Within r²SCAN+U, Sc$_2$GaTiO$_6$ (R$\bar{3}$) is found to have a mean atomic volume of 12.8 Å^3/atom.

Cr$_2$Os$_2$O$_{11}$ (R$\bar{3}$m) was studied in r²SCAN+U+rVV10, where its formation enthalpy equals -1.34 eV/atom.

Within hybrid DFT (HSE06), ZrSe$_2$S (P2$_1$/m) is found to have a calculated band-gap energy of 1.27 eV.

Within DFT (r2SCAN), YFe$_2$AlC (Cmcm) is found to have a maximum atomic magnetic moment μ$_{max}$ of 1.96 μ_B, a μ$_{0M}$ of 0.00 T, an absolute DOS spin polarization at E$_F$ of 0.00 % and a FM stabilisation energy against the most favourable competing order of -141 meV per magnetic atom.

CaLa2As2Te (P3m1) was studied in r²SCAN+rVV10, where its mean atomic volume equals 30.4 Å^3/atom.

Within r²SCAN+U, Li$_2$WTcO$_6$ (R3) is found to have a mean atomic volume of 10.1 Å^3/atom.

CaTiSe2 (Pmmn) was studied in DFT (r2SCAN), where its density equals 4.53 g/cm³, its decomposition energy (negative if stable) equals 75 meV/atom, its E$_{coh}$ per atom equals 4.68 eV/atom and its total density of states (TDOS) at E$_F$ equals 0.10 per eV per atom.

Lu$_2$Cr$_7$N$_9$ (R$\bar{3}$) was studied in hybrid DFT (HSE06), where its maximum atomic magnetic moment μ$_{max}$ equals 2.49 μ_B, its μ$_{0M}$ equals 0.00 T and its FM stabilisation energy against the most favourable competing order equals -159 meV per magnetic atom.

Within r²SCAN+U, gamma-copper divanadate is found to have a formation enthalpy of -1.78 eV/atom.

Within DFT (r2SCAN), YSc$_5$N$_6$ (C2/m) is found to have a net magnetic moment μ of 0.00 μB per atom.

VGa$_3$Sn (R$\bar{3}$m) was studied in DFT (r2SCAN), where its mean atomic volume equals 20.0 Å^3/atom.

Within r²SCAN+U, a (10$\bar{1}$4)-oriented Mn$_2$FeOsO$_6$ surface (R3) (remark: may be polar) is found to have a surface energy of 1.26 J/m2.

Within r²SCAN+U, olivine lithium iron(II) phosphate is found to have a formation enthalpy of -2.36 eV/atom. Measurements on it find a formation enthalpy of -1616 kJ/mol (high-temperature drop calorimetry).

CuGaO (I4/mmm) was studied in DFT (r2SCAN), where its mean atomic volume equals 14.4 Å^3/atom.

Tm4LuOsTe4 (P-1) was studied in r²SCAN+rVV10 (remark: 4f moments left out), where its net magnetic moment μ equals 0.05 μB per atom.

MoNi$_4$P (C2/m) was studied in DFT (r2SCAN) (remark: the magnetic order is undecided), where its maximum atomic magnetic moment μ$_{max}$ equals 0.61 μ_B, its μ$_{0M}$ equals 0.16 T, its absolute DOS spin polarization at E$_F$ equals 13 % and its FM stabilisation energy against the most favourable competing order equals 3 meV per magnetic atom.